First-principles data

Task: estimate the LDA result for rhombohedral CsGeI3 (remark: doubtful).
Answer: volume 38 Å³ per atom
In experiments on it, the volume is 42.79 Å³/atom (293 K, diffraction).

Task: estimate the PET-OMat-S (machine-learned potential) result for ScTlS2 [P63/mmc] (-1.2% biaxial strain in the (10-10) plane).
Answer: volume 23 Å³ per atom